ScCr₃As₃ in C2/m, No. 12 by r2SCAN+rVV10 → largest atomic moment 3.21 μB, magnetisation 0.00 T, size of the spin polarisation at Fermi level 0.00 %, lead of parallel spins over the best other order -92 meV per magnetic atom
RbGdRuH₆ in F-43m, No. 216 by hybrid DFT (HSE06) → computed least direct gap 3.46 eV
CoGaTaS5 in Pnma by r2SCAN+rVV10 → largest atomic moment 1.97 μB, magnetisation 0.00 T, size of the spin polarisation at Fermi level 0.00 %, lead of parallel spins over the best other order -106 meV per magnetic atom
ZnGe₂MoO₈ in P2, No. 3 by hybrid DFT (HSE06) → computed band gap 3.57 eV
FeScTaO₅ in Cmc2₁, No. 36 by r2SCAN+U → formation energy -3.02 eV per atom
Ge₅OSe₄ in Pnma, No. 62 by r2SCAN+rVV10 → density 5.15 g/cm³, energy above competing phases 131 meV/atom, cohesive energy 3.74 eV/atom
Ni2Pt3 in Immm by DFT (r2SCAN) → bulk modulus 235 GPa
MnOs₂O₆ in P-31m, No. 162 by r2SCAN+U → formation energy -1.38 eV per atom
TaMoO in P-1, No. 2 by DFT (r2SCAN) → volume 13.9 Å³ per atom
LiTiMoS4 in Imma by DFT (r2SCAN) → formation energy -1.23 eV per atom
Ni₂Pd₇Te in C2/m, No. 12 by DFT-PBEsol → computed band gap 0.00 eV
BeAl2SiN4 in I-42m by hybrid DFT (HSE06) → computed least direct gap 4.69 eV
Cu₂Co₃O₅ in P3m1, No. 156 by r2SCAN+U → volume 10.2 Å³ per atom
FeGeF7 in P21/m by r2SCAN+U+rVV10 → computed band gap 3.63 eV
GaRuO₃ in P2/c, No. 13 by DFT (r2SCAN) → volume 10.1 Å³ per atom
AlCrO4F in Pnma by r2SCAN+rVV10 → formation energy -2.55 eV per atom
Cu₃IrO₅ in P2₁/c, No. 14 by DFT (r2SCAN) → volume 10.3 Å³ per atom
aluminum selenide in Cc, No. 9 by diffusion Monte Carlo on cohesion (with LDA's fixed nodes) → cohesive energy by diffusion Monte Carlo 4.01 eV per atom; vs experimental value: Al2Se3 (phase not stated): cohesive energy = 3.93 eV per atom (heats of formation)
AsF5 in R32 by hybrid DFT (HSE06) → computed least direct gap 7.67 eV
Mn2ZrO6 in P42/mnm by DFT (r2SCAN) → largest atomic moment 2.43 μB, magnetisation 0.00 T, lead of parallel spins over the best other order -56 meV per magnetic atom
Ba₂Sm₂ZnNiMnFeO₁₀ in P-4m2, No. 115 by r2SCANh (remark: 4f moments left out) → magnetic moment 0.00 μB per atom
MgAl₂Se₄ in Fd-3m, No. 227 by r2SCAN+rVV10 → bulk modulus 72 GPa
NaInSnO₄ in P4₁22, No. 91, (110) slab by DFT (r2SCAN) → surface energy 1.03 J/m²
barium monoferrite in I4₁/a, No. 88 by DFT (r2SCAN) → largest atomic moment 2.47 μB, magnetisation 0.00 T, lead of parallel spins over the best other order -53 meV per magnetic atom; vs experimental value: BaFe2O4 (gamma, stuffed tridymite, orthorhombic Cmc2_1, Cmc21): ordered moment = 3.74 μB (for Fe, 300 K, neutron powder diffraction)